First-principles data

Calculations on rutile CrO2 (001) (t_film = 4.4 Å) with MACE-MPA-0 (machine-learned potential) yield an E_surf of 1.82 J m⁻². Calculations on MnCuZn2 (110) (P4/mmm) (t_film = 5.8 Å) with DFT-LDA yield a magnetic moment of 0.78 Bohr magnetons per atom. Calculations on ordered Ge0.5Si0.5O2 (110) (I4_1md) (t_film = 6.5 Å) with MACE-MPA-0 (machine-learned potential) yield an E_surf of 0.94 J m⁻². Calculations on Ti2N2O (Cc) with DFT (PBEsol) yield a total (electronic + ionic) dielectric constant of 53.8. Calculations on α-GeTe (R3m) with PET-MAD-S 1.6 (machine-learned potential) yield a V/N of 27.8 Å^3/atom. In the lab, GeTe (Fm-3m) shows a volume of 27.27 Å³/atom (diffraction). Calculations on Mg2AlInP2O10 (P21) with DFT (PBEsol) yield an average electron effective mass of 0.54 m0. With DFT-LDA, we obtain for a neutral N vacancy in Cu2NF (P-4m2) (32-atom cell, from the pure elements) (remark: doubtful: it includes the strain energy of another functional's geometry) an E_form of -0.41 eV. With DFT (PBE), we obtain for Ca2PbF6 (P-3m1) an average electron effective mass of 0.75 m0.